ordered Zn0.5Cd0.5S in P-4m2 by GGA-PBEsol (remark: doubtful: it includes the strain energy of another functional's geometry) => excess enthalpy over a mechanical mixture of F-43m ZnS and F-43m CdS 21.98 meV atom⁻¹
α-cristobalite SiO2 in P41212, (100) surface, 5.0 Å film by GGA-PBEsol => calculated direct band gap 5.744 eV [measured: bulk SiO2 (P42/mnm): optical gap = 8.75 eV (single crystal, 290 K, optical absorption threshold)]
Si3Ge2Sn in P3m1 by GGA-PBE => compression modulus 65 GPa
TiSSe in P3m1 by GGA-PBEsol (remark: doubtful: it includes the strain energy of another functional's geometry) => E_f -1.3 eV per atom
CsCl-type AlPt, (110) facet, 6.5-Å-thick slab by GGA-PBE => density of states N(E) averaged over approximately E_F ± 0.2 eV 0.410 states/eV per atom
rock-salt YBi in Fm-3m, (001) surface, 15.8 Å film by GGA-PBE => average nearest-neighbour interatomic distance 3.120 angstrom, slab thickness between the outermost nuclei 12.96 angstrom, closest atom–atom distance 3.053 angstrom
ordered In0.5Ga0.5N in I-42d, neutral Va_Ga, supercell of 32 atoms by GGA-PBEsol => calculated E_gap (HOMO-LUMO) 0.021 eV
TiNbRu2 in P4/mmm, (110) surface, 4.3 Å film by r²SCAN (remark: doubtful) => density of states N(E) averaged over approximately E_F ± 0.2 eV 0.744 states/eV per atom
Hf3Nb5N8 in Pmm2, neutral Va_N (site 1 of 4), supercell of 32 atoms by GGA-PBEsol => mean outward relaxation of the nearest neighbours around the defect 0.010 angstrom, maximum atomic displacement in the host lattice 0.032 angstrom
TiWAl3Sn in Fdd2 by GGA-PBEsol => density of states N(E) averaged over approximately E_F ± 0.4 eV 0.619 states/eV per atom
FeSe, isolated sheet by DFT-LDA (remark: doubtful) => density of states N(E) averaged over approximately E_F ± 0.4 eV 0.774 states/eV per atom
CdPb2Br6, sheet by vdW-DF-cx (remark: doubtful: the cell and its end members may not have kept one structure) => enthalpy of mixing from the two-dimensional end members PbBr2 and CdBr2 of the same structure type 6.125 meV atom⁻¹
Ga2AlSb3 in Imm2, (100) facet, 6.6-Å-thick slab by GGA-PBE => conduction band minimum below the vacuum level 4.6 eV
Ga4AlIn3Sb8 in R3m by GGA-PBE (remark: doubtful: it includes the strain energy of another functional's geometry) => E_f -0.1 eV per atom
RuVCN in P3m1, W substituting for V (next to 6 N), 1 in 8 by GGA-PBEsol (remark: doubtful: the average over energy may be far from the value at the Fermi level itself, and can even change the other way) => density of states N(E) averaged over approximately E_F ± 0.4 eV 0.584 states/eV per atom
MoW2Fe3Ge2 in Pmmm by GGA-PBEsol (remark: doubtful: it includes the strain energy of another functional's geometry) => excess enthalpy over a mechanical mixture of Pmmm Mo3Fe3Ge2 and Pmmm W3Fe3Ge2 22.52 meV atom⁻¹